Within r2SCAN+rVV10, Sb4Se5S [P21/m] is found to have a calculated minimum direct band gap of 0.61 eV. BiGaO5C [C2/m] was studied in r2SCAN+rVV10, where its calculated minimum direct band gap equals 4.03 eV. Within HSE06, Na2SrSi4 [I-42m] is found to have a calculated minimum direct band gap of 1.61 eV and a calculated band gap with SOC of 1.61 eV. Within HSE06, ScNaTe2 [R-3m] is found to have a calculated minimum direct band gap of 2.16 eV and a calculated band gap with SOC of 1.13 eV. In the lab, ScNaTe2 (R-3m) shows a band gap of 1.2 eV (powder, optical absorption). Within r2SCAN, Mg3Sr2O5 [C2/m] is found to have a calculated minimum direct band gap of 3.95 eV. Within HSE06, Al3CrO6 [R-3] is found to have a calculated minimum direct band gap of 5.67 eV, a D_calc of 4.34 g/cm3 and an energy relative to competing phases of 8 meV atom⁻¹. WSc2O6 [P-31m] was studied in r2SCAN, where its calculated minimum direct band gap equals 2.81 eV. BaYO4B [P2_1/c] was studied in HSE06, where its calculated minimum direct band gap equals 6.25 eV and its D_calc equals 4.96 g/cm3. InAsSe3 [C2/m] was studied in r2SCAN+rVV10, where its calculated minimum direct band gap equals 0.71 eV. Within HSE06, Mg2(BO3)(OH) [Pna21] is found to have a calculated minimum direct band gap of 7.30 eV. Within HSE06, WTiMgO6 [P3] is found to have a calculated minimum direct band gap of 4.28 eV and a calculated band gap with SOC of 4.11 eV. Within HSE06, LiB2C5N [Amm2] is found to have a calculated minimum direct band gap of 0.72 eV. Zn3CdSi4As8 [P1] was studied in HSE06, where its calculated minimum direct band gap equals 1.79 eV, its D_calc equals 4.76 g/cm3 and its energy relative to competing phases equals 12 meV atom⁻¹. Al3GaO6 [R32] was studied in r2SCAN, where its calculated minimum direct band gap equals 5.88 eV. Experiment gives Al3GaO6 (alloy, R-3c) a band gap of 7.88 eV (film, XPS energy-loss onset). Ta2NO7 [P-1] was studied in r2SCAN+rVV10, where its calculated minimum direct band gap equals 1.76 eV. Within r2SCANh, Ta4PbO11 [P2/c] is found to have a calculated minimum direct band gap of 4.43 eV, a calculated band gap with SOC of 4.29 eV, a D_calc of 9.15 g/cm3 and an energy relative to competing phases of 11 meV atom⁻¹. Experiment gives Ta4PbO11 (R3) a band gap of 3.8 eV (powder). cristobalite-type boron orthophosphate was studied in HSE06, where its calculated minimum direct band gap equals 9.90 eV. ZnBa2TeO6 [Fm-3m] was studied in HSE06, where its calculated minimum direct band gap equals 2.71 eV and its calculated band gap with SOC equals 2.71 eV. Experimentally, ZnBa2TeO6 (12-layer polytype, R-3m) has a band gap of 3.52 eV (powder, UV-visible absorption). Within HSE06, Li24Zr6O19(O2)5 [Cm] is found to have a calculated minimum direct band gap of 4.87 eV. AlZn2CuTe4 [I-42m] was studied in HSE06, where its calculated minimum direct band gap equals 2.26 eV. Within r2SCAN, AlSrBa2N3 [P2_1/m] (no spin) is found to have a calculated minimum direct band gap of 0.71 eV. Sn3InAuRb4 [Cc] was studied in HSE06, where its calculated minimum direct band gap equals 0.84 eV and its calculated band gap with SOC equals 0.83 eV. LiBa4OsO10B2 [I-42m] was studied in HSE06, where its calculated minimum direct band gap equals 2.49 eV. OsInO4 [P2/c] was studied in HSE06, where its calculated minimum direct band gap equals 2.22 eV.